First-principles data

## MnCo3Ga4 [P4/mmm], +3% [001] uniaxial strain, lateral dimensions fixed
PBEsol results
computed energy gap: 0.00 eV

## LaNbO4 [P21/c]
LDA results
computed energy gap: 2.15 eV
expt.: LaNbO4 (C2/c): optical gap 4.35 eV (from a fit that allows for excitons, at an unstated temperature, by diffuse reflectance, on a powder)